First-principles data

compound  symmetry  functional  volume [Å3/atom]  measured
cubic antiperovskite Ca<sub>3</sub>NBi  -  MACE-MPA-0 (machine-learned potential)  23.8  volume = 23.36 Å³/atom (diffraction)
Ta6SnSi  Pm-3  DFT (r2SCAN)  17.6  -
FeNi  Pm-3m, #221  DFT (PBEsol)  11.0  FeNi (P4/mmm): volume = 11.49 Å³/atom (diffraction)
rock-salt NaCl  Fm-3m  PBEsol+D3(BJ)  20.9  volume = 22.42 Å³/atom (295 K, diffraction)
ordered Sb<sub>2</sub>Se<sub>1.5</sub>Te<sub>1.5</sub>  P2/m, #10  DFT-LDA  28.5  -
Na<sub>2</sub>FeCdAs<sub>2</sub>  P-4m2, #115  MACE-MPA-0 (machine-learned potential)  21.4  -
chalcopyrite CdSiAs<sub>2</sub>  -  SevenNet-0 (machine-learned potential)  25.0  -
HfPdSi  Pnma, #62  DFT (PBEsol)  15.7  volume = 16.05 Å³/atom (diffraction)
CdInAlO<sub>4</sub>  R3m, #160  MACE-MPA-0+D3(BJ) (machine-learned potential)  12.4  -
CdMg<sub>2</sub>O<sub>3</sub>  Cm, #8  MACE-MPA-0 (machine-learned potential)  13.6  -
ordered Ta<sub>0.5</sub>Nb<sub>0.5</sub>Tc  Fm-3m, #225  DFT (PBE)  16.1  -
ScAlO<sub>3</sub>  R-3, #148  DFT (PBE)  10.3  ScAlO3 (Pnma): volume = 9.30 Å³/atom (diffraction)
L10 NiPt  -  DFT (PBEsol)  12.8  -
Ga<sub>3</sub>Al<sub>3</sub>AsP<sub>2</sub>Sb<sub>3</sub>  P31m, #157  PET-MAD-S 1.6+D3(BJ) (machine-learned potential)  24.6  -
CoPt2NiSi2  R3m  PET-OMat-S (machine-learned potential)  13.9  -
AlBAs<sub>2</sub>  P-4m2, #115  PBE+D3  18.3  -